DFT results

DFT-HSE06 gives Y$_{3}$BiO$_{6}$ [R$\bar{3}$] a calculated energy band gap of 3.8 eV.
DFT-r2SCAN gives Ca$_{6}$HfS$_{8}$ [Fm$\bar{3}$m] a calculated energy band gap of 2.7 eV.
DFT-HSE06 gives RbHoCdSe$_{3}$ [Cmcm] (remark: 4f levels left out) a calculated energy band gap of 3.0 eV.
DFT-HSE06 predicts that molybdic anhydride-II has a calculated energy band gap of 3.3 eV. Measurements on MoO3 (orthorhombic, Pnma) find a band gap of 3.03 eV (powder, UV-vis diffuse reflectance).
DFT-r2SCAN gives Fe$_{2}$Co$_{3}$Ge [P$\bar{3}$m1] a calculated energy band gap of 0.0 eV.
DFT-HSE06 predicts that LaBi2O4I [P4/mmm] has a calculated energy band gap of 2.0 eV.
DFT-HSE06 predicts that chalcopyrite copper aluminium disulphide has a calculated energy band gap of 3.2 eV. In the lab, it shows a band gap of 3.5 eV (chalcopyrite).
HSEsol gives Hg$_{3}$In$_{2}$Se$_{6}$ [R3] a calculated energy band gap of 0.9 eV.
r2SCAN+rVV10 predicts that SrSn$_{3}$Se$_{4}$ [Pm] has a calculated energy band gap of 0.7 eV.
DFT-r2SCAN gives β-distrontium silicate [P2$_{1}$/c] a calculated energy band gap of 5.4 eV.
DFT-r2SCAN gives Y$_{2}$AgAl$_{3}$ [R$\bar{3}$m] a calculated energy band gap of 0.0 eV.
DFT-HSE06 gives Rb2ThSi3O9 [P63/m] a calculated energy band gap of 6.2 eV.